Simulation summary

Sr2FeTaO6 (P4/mmm)
functional: WC
average volume per atom: 12 Å³ per atom
experiment: Sr2FeTaO6 (P21/c): volume = 12.57 Å³/atom (diffraction)

Hg2SeTe (P-4m2), -4.5% uniaxial strain along [001]
functional: PBE
average volume per atom: 33 Å³ per atom

cubic rhenium(VI) oxide (Pm-3m), +1% uniaxial strain along [001]
functional: PBE
remark: doubtful
average DOS within approximately ±0.2 eV of the Fermi level: 0.227 states/eV per atom

tantalum(V) fluoride (I4/m)
functional: PBE+D3(BJ)
C33: 245.8 GPa
C44: 12.31 GPa
Poisson's ratio (Voigt–Reuss–Hill average): 0.200

HfSi4C5 (P3m1)
functional: GFN1-xTB (tight binding)
remark: doubtful
reciprocal of the direction-averaged inverse hole effective mass: 1.691 m₀

Co2Ag2AlAs (P3m1), +1.5% uniaxial strain along [0001]
functional: PBE
average volume per atom: 16 Å³ per atom

Ge3Si3N8 (R3), +1.5% biaxial strain in the (0001) plane
functional: PBE0@PBE
calculated minimum direct band gap: 4.732 eV

MoW2 (P-3m1)
functional: rev-vdW-DF2
average DOS within approximately ±0.2 eV of the Fermi level: 0.502 states/eV per atom
average Fermi velocity: 7.998 10⁵ m/s

SiGeC14 (Imm2), +3% biaxial strain in the (001) plane
functional: PBE
average of the two in-plane principal stresses (tension taken as positive): 20.37 GPa

zinc-blende gallium monophosphide
functional: PBE
average volume per atom: 21 Å³ per atom
experiment: volume = 20.24 Å³/atom (diffraction)

Ta3SbO10 (P4mm)
functional: PET-OMat-S (machine-learned potential)
lowest optical phonon frequency at Γ (imaginary shown as negative): -158.2 1/cm

Rb2AgSbO4 (P21/m)
functional: HSE06@PBE
calculated minimum direct band gap: 2.630 eV

HfZrNb2O8 (Pmm2), +2.25% biaxial strain in the (001) plane
functional: PBE
E(ε) − E(0): 17.95 meV atom⁻¹
average of the two in-plane principal stresses (tension taken as positive): 11.48 GPa

stannic selenide, 2D sheet, +3% biaxial strain in its plane
functional: PBEsol
effective mass of electrons: 0.33 m₀

GeSi2N4 (Pm), at 3 GPa
functional: PBEsol
reciprocal of the direction-averaged inverse hole effective mass: 1.145 m₀

Al4PAs2Sb (Amm2)
functional: vdW-DF-cx
effective mass of electrons: 0.17 m₀

cadmium diiodide, 2D sheet
functional: r2SCAN
calculated bandgap energy: 2.9 eV

NaAg3Al (P6/mmm)
functional: r2SCAN
average volume per atom: 19 Å³ per atom

CaCdAsI (Pmm2)
functional: PBEsol
remark: without LO-TO splitting
highest optical phonon frequency at Γ: 238 1/cm

high-temperature tetragonal niobyl phosphate, -3% biaxial strain in the (001) plane
functional: HSE06@PBE
calculated bandgap energy: 5.5 eV

cadmium metastannate (C2/m)
functional: PBE
effective mass of electrons: 0.17 m₀

Ba2PbSn3O9 (P4/mmm), +1% uniaxial strain along [100]
functional: r2SCAN
remark: doubtful
reciprocal of the direction-averaged inverse hole effective mass: 1.245 m₀

TaVN2 (P-6), +0.75% uniaxial strain along [1-100]
functional: PBEsol
average volume per atom: 10 Å³ per atom

Ga3AlN4 (P3m1), -0.5% biaxial strain in the (0001) plane
functional: PBEsol
effective mass of electrons: 0.22 m₀

wurtzite GaSb (P63mc)
functional: LDA
remark: without LO-TO splitting
highest optical phonon frequency at Γ: 229 1/cm
experiment: GaSb (F-43m): highest zone-centre phonon = 226 cm⁻¹ (by Raman scattering, on a bulk sample)

Ti2InC MAX phase
functional: SevenNet-l3i5 (machine-learned potential)
average volume per atom: 15 Å³ per atom

Ga4TeSe3 (P3m1), +1.5% uniaxial strain along [11-20]
functional: rVV10
a-axis length: 3.936 Å
lattice constant c: 16.21 Å
crystallographic density D_x: 4.868 g/cm^3
average nearest-neighbor distance: 2.523 Å
shortest Te–neighbor distance in the first coordination shell: 2.658 Å
maximum first-shell bond length around tellurium: 2.664 Å

CrAsS4, 2D sheet, +1.5% biaxial strain in its plane
functional: LDA+U
remark: not the ground state
highest spin magnetic moment among all atomic sites: 3.110 μ_B

AgCuAl (P3m1), +6.75% shear strain between [1-100] and [11-20]
functional: PBE
remark: doubtful: the k-mesh, or the interpolation on it, may be too coarse
average DOS within approximately ±0.2 eV of the Fermi level: 0.290 states/eV per atom

fluorite thorium(IV) oxide
functional: r2SCAN+D3(BJ)-ATM
average volume per atom: 15 Å³ per atom
experiment: volume = 14.63 Å³/atom (diffraction)

SnPbTe2 (P4/nmm)
functional: PET-OMAD-S (machine-learned potential)
remark: without LO-TO splitting
highest optical phonon frequency at Γ: 102 1/cm
experiment: Pb0.5Sn0.5Te (alloy, cubic rocksalt, Fm-3m): highest zone-centre phonon = 29.04 cm⁻¹ (5 K, inelastic neutron scattering)

CrFeBr6, 2D sheet, -0.8% biaxial strain in its plane
functional: PBEsol
remark: not the ground state
net spin moment: 1.0 μB per atom